compound	space group	case	theory	remark	computed band gap [eV]	expt.
GaAl2P3	Cmc21	(110) surface, 7.6 Å film	SCAN	-	2.2	-
monoclinic SrV2O6	C2/c, #15	-	PBEsol	-	3.2	-
monoclinic MoSn4S10	C2/m, #12	-	HISS	doubtful	0.8	-
triclinic Cu2MoWO7	P-1, #2	-	r2SCAN+rVV10	-	0.5	-
Rb2NiBr4Cl2	I4/mmm	-	PBEsol	-	0.0	-
hexagonal Sc3IrGa5	P-62m, #189	(10-10) face, film 5.7 angstroms in thickness	HSE06	-	0.0	-
tetragonal FeNiZn2	P4/mmm, #123	(110) face, film 7.4 angstroms in thickness	r2SCAN	-	0.0	-
monoclinic La4Zr3ScBi2Sb2	C2, #5	-	HSEsol	-	0.0	-
rhombohedral V3Mo3Sb2	R32, #155	(10-10) face, film 4.1 angstroms in thickness	LDA	-	0.0	-
tetragonal PbZnO2	P4mm, #99	-	HSE06@PBE	-	2.0	-
orthorhombic LaAuAl	Imm2, #44	(100) face, film 9.2 angstroms in thickness	r2SCAN	-	0.0	-
zircon-type TmVO4	-	-	r2SCAN	-	1.4	band gap = 3.7 eV (optical measurement)
tetragonal TiPt2Al	P4/mmm, #123	-	HISS+SOC	-	0.0	-
monoclinic Ba2BiNbO6	C2/m, #12	(010) face, film 9.0 angstroms in thickness	HSE06	-	1.6	Ba2BiNbO6 (double perovskite, R-3): band gap = 2.8 eV (film, 300 K, UV-vis-NIR absorption)
orthorhombic CuFe2S3	Pnma, #62	(010) face, film 9.6 angstroms in thickness	HSE06	doubtful	1.0	-
tetragonal Ti2Ge	I4/mcm, #140	(101) face, film 15.6 angstroms in thickness	HISS	-	0.0	-